Simulation summary

Calculations on β-HfNBr (space group R-3m) with MACE-MPA-0+D3(BJ) (machine-learned potential) (remark: without LO-TO splitting) yield a highest Γ-point phonon frequency of 595 cm^-1.

With MEAM (force field), we obtain for B2 FeCo (space group Pm-3m) (-2.4% biaxial strain in the (001) plane) (remark: without LO-TO splitting) a highest Γ-point phonon frequency of 297 cm^-1.

With PET-OMat-S+D3(BJ) (machine-learned potential), we obtain for WZrLi2O6 (space group R3) (remark: without LO-TO splitting) a highest Γ-point phonon frequency of 866 cm^-1.

Calculations on CeOTe (space group F-43m) with LDA (remark: without LO-TO splitting) yield a highest Γ-point phonon frequency of 193 cm^-1.

When CuI (F-43m) is measured, the highest zone-centre phonon is 126 cm⁻¹ (300 K, inelastic neutron scattering). With PBE, we obtain for γ-CuI (space group F-43m) (remark: without LO-TO splitting) a highest Γ-point phonon frequency of 125 cm^-1.

With PBE+D3(BJ), we obtain for CdI2-type SnSe2 (+3% uniaxial strain along [1-100], other dimensions held) (remark: without LO-TO splitting) a highest Γ-point phonon frequency of 233 cm^-1.

With rVV10, we obtain for PdTiS4 (space group P2/m) (remark: without LO-TO splitting) a highest Γ-point phonon frequency of 318 cm^-1.

With PBEsol, we obtain for Sr2ZrTiO6 (space group Fm-3m) (on the lattice of Ba2ZrTiO6) (remark: without LO-TO splitting) a highest Γ-point phonon frequency of 787 cm^-1.

Measurements on PbS (Fm-3m) find a highest zone-centre phonon of 65 cm⁻¹ (at 300 K). Calculations on rock-salt PbS with PBEsol (remark: without LO-TO splitting) yield a highest Γ-point phonon frequency of 74 cm^-1.

Calculations on ZnCdS2 (space group R3m) (-0.5% biaxial strain in the (10-10) plane) with PET-OMat-S (machine-learned potential) (remark: without LO-TO splitting) yield a highest Γ-point phonon frequency of 313 cm^-1.

With PBE, we obtain for GaScYN3 (space group P3m1) (-2% biaxial strain in the (0001) plane) (remark: without LO-TO splitting) a highest Γ-point phonon frequency of 621 cm^-1.

Calculations on HfWTi2O8 (space group Cmmm) with PET-OMat-S (machine-learned potential) (remark: without LO-TO splitting) yield a highest Γ-point phonon frequency of 733 cm^-1.

With PBE, we obtain for CaTiO3 (space group R3m) (remark: without LO-TO splitting) a highest Γ-point phonon frequency of 614 cm^-1.

Calculations on Ga4PAs3 (space group Amm2) (+1.5% biaxial strain in the (001) plane) with PBEsol (remark: without LO-TO splitting) yield a highest Γ-point phonon frequency of 332 cm^-1.

With PET-OMAD-S (machine-learned potential), we obtain for Al2In2NAs2Sb (space group Pmm2) (remark: without LO-TO splitting) a highest Γ-point phonon frequency of 460 cm^-1.

With r2SCAN, we obtain for MoHf (space group Pm-3m) (remark: without LO-TO splitting) a highest Γ-point phonon frequency of 179 cm^-1.

Calculations on NbTaC2 (space group R-3m) (+1.5% uniaxial strain along [0001]) with MACE-MPA-0 (machine-learned potential) (remark: without LO-TO splitting) yield a highest Γ-point phonon frequency of 662 cm^-1.

With PET-MAD-S 1.6 (machine-learned potential), we obtain for MoHfN2 (space group P-3m1) (remark: without LO-TO splitting) a highest Γ-point phonon frequency of 493 cm^-1.

Calculations on Pb2ZnSTe2 (space group P3m1) with PBE (remark: without LO-TO splitting) yield a highest Γ-point phonon frequency of 218 cm^-1.

Calculations on Ga4PAs2Sb (space group Pmm2) with GFN1-xTB (tight binding) (remark: without LO-TO splitting) yield a highest Γ-point phonon frequency of 301 cm^-1.

With PBEsol, we obtain for rock-salt HfN (remark: without LO-TO splitting) a highest Γ-point phonon frequency of 511 cm^-1.

With SevenNet-0 (machine-learned potential), we obtain for Ti3WAl8 (space group Amm2) (remark: without LO-TO splitting) a highest Γ-point phonon frequency of 285 cm^-1.

Experiment gives unstrained BeO (bromellite, P63mc) a highest zone-centre phonon of 1097 cm⁻¹ (Raman). Calculations on β-BeO (+1% biaxial strain in the (001) plane) with r2SCAN (remark: without LO-TO splitting) yield a highest Γ-point phonon frequency of 991 cm^-1.

Calculations on In4PSb3 (space group P-4m2) with PBEsol (remark: without LO-TO splitting) yield a highest Γ-point phonon frequency of 267 cm^-1.